Simulation summary

Q: What does r2SCAN+D3 give for trigonal Ba<sub>3</sub>MgNb<sub>2</sub>O<sub>9</sub> (P-3m1)?
A: The E<sub>f</sub> is -3.26 eV/atom.

Task: estimate the HSE06+D3 result for B2 GdRh.
Answer: Gd spin magnetic moment m<sub>s</sub> 7.10 μ_B and Rh spin magnetic moment m<sub>s</sub> 0.41 μ_B

Q: What does r2SCAN+D3 give for CaTi2O4-type MgCr<sub>2</sub>O<sub>4</sub>?
A: The theoretical smallest direct band-gap energy E<sub>g</sub>,dir is 2.27 eV.
As measured, MgCr2O4 (Fd-3m) has a band gap of 3.47 eV (nanostructure, UV-vis absorbance).

Task: estimate the rVV10 result for sillenite-type Bi<sub>12</sub>GeO<sub>20</sub>.
Answer: elastic tensor component C<sub>33</sub> 120 GPa, elastic tensor component C<sub>44</sub> 25.7 GPa and elastic tensor component C<sub>66</sub> 25.7 GPa
When it is measured, the C44 is 24.9 GPa (cubic, single crystal, 298 K).

Task: estimate the vdW-DF3-opt2 result for hawleyite (CdS).
Answer: theoretical E<sub>g</sub> 0.93 eV
Experiment gives it a band gap of 2.42 eV (sphalerite, 298 K).

Task: estimate the r²SCAN result for cubic FeV<sub>2</sub>O<sub>4</sub> (Fd-3m).
Answer: elastic tensor component C<sub>33</sub> 285 GPa, elastic tensor component C<sub>44</sub> 71.6 GPa and elastic tensor component C<sub>66</sub> 71.6 GPa

Task: estimate the B3LYP result for rhombohedral Bi2Te3 (R-3m) (remark: it relaxed far from the starting structure; the highest polar mode's).
Answer: TO(Γ) frequency 137 1/cm

Task: estimate the revTPSS result for roaldite (Fe<sub>4</sub>N).
Answer: magnetic moment per atom 2.02 μ_B/atom
When it is measured, the saturation moment per atom is 1.8 μB.

Task: estimate the rev-vdW-DF2 result for trigonal SrBi<sub>2</sub>O<sub>6</sub> (P-31m).
Answer: E<sub>f</sub> -1.47 eV/atom

Task: estimate the r2SCANh result for c-Si.
Answer: theoretical smallest direct band-gap energy E<sub>g</sub>,dir 3.24 eV
In the lab, Si (Fd-3m) shows a smallest direct gap of 3.3 eV (diamond, 300 K).

Task: estimate the vdW-DF-cx result for hexagonal Bi<sub>3</sub>(TeO<sub>6</sub>)(BO<sub>3</sub>) (P6<sub>3</sub>).
Answer: atomic volume 13.9 Å^3/atom
In experiments on it, the volume is 13.97 Å³/atom (293 K, diffraction).

Q: What does PBE+D3 give for alpha-CsCl (Pm-3m) (remark: without LO-TO splitting)?
A: The highest-frequency Γ mode without LO–TO splitting is 89 1/cm.
Experimentally, CsCl (Pm-3m) has a highest zone-centre phonon of 101 cm⁻¹ (film, far-infrared transmission).